First-principles data

HSE06 run on Ag2CuPS4 in I-4, no. 82 finished: calculated minimum direct energy gap = 2.523 eV, harmonic mean of the directional hole effective masses = 0.837 m_e
r2SCAN+D3(BJ)-ATM run on anticotunnite dilithium oxide, under biaxial strain of -2.4% in the (001) plane (remark: without LO-TO splitting) finished: top zone-centre optical mode = 715 1/cm [observed: unstrained Li2O (antifluorite, Fm-3m): highest zone-centre phonon 520 cm⁻¹ (powder, Raman spectroscopy)]
HSE06 run on Mo6RuCo in Pm-3, no. 200 finished: DOS within ~0.2 eV of EF = 0.569 states/eV per atom, DOS spin polarization near EF = 3.13 %, largest local magnetic moment (spin contribution) = 2.258 Bohr magnetons
r2SCAN run on Ca2MgNAs in P4/mmm, no. 123 finished: density = 3.338 g cm⁻³, mean distance to the closest neighbouring atom = 2.430 Å, unit-cell edge length a = 4.807 Å, lattice parameter c = 4.164 Å, mean bond length between the As site and its 12 nearest neighbours = 3.253 Å
PBEsol run on Na2ZnSnSe2S2 in C2 (remark: doubtful) finished: average ε∞ = 5.308, long-wavelength index of refraction (isotropic average) = 2.304
HSE06 run on Nb3Si5As in C2, no. 5 finished: DOS within ~0.2 eV of EF = 0.212 states/eV per atom, isotropic shear modulus μ (Hill approximation) = 152.7 GPa, Young's modulus (Voigt–Reuss–Hill average) = 359.8 GPa, ν (Hill average) = 0.178, isotropic aggregate VP = 7.918 km s⁻¹, transverse elastic wave velocity in the polycrystal = 4.954 km s⁻¹
MACE-MPA-0+D3(BJ) (machine-learned potential) run on SnGeHfO6 in P312 finished: isotropic shear modulus μ (Hill approximation) = 100.8 GPa, Young's modulus (Voigt–Reuss–Hill average) = 256.0 GPa, C11 = 339.5 GPa, C12 = 132.6 GPa, C13 = 127.7 GPa, C33 = 239.4 GPa
LDA run on SrGa2P2 in P6_3/mmc, no. 194, lattice parameters set to SrAl2P2 values (remark: doubtful: the gap is so narrow that the bands may be crossed or inverted) finished: calculated minimum direct energy gap = 0.495 eV
PET-OMAD-S (machine-learned potential) run on BeCdSi2As4 in I-4, no. 82, [001] axis strained uniaxially by -0.75% finished: volume per atom = 21.1 Å³ per atom
PBEsol run on Ti6In2N in P4/mmm (remark: without LO-TO splitting) finished: top zone-centre optical mode = 601 1/cm
MACE-MPA-0 (machine-learned potential) run on CoNi2Si3P6 in C2, no. 5 finished: formation energy = -0.27 eV/atom
LDA run on ZrS2Br2 in C2/m, no. 12 (remark: without LO-TO splitting) finished: top zone-centre optical mode = 534 1/cm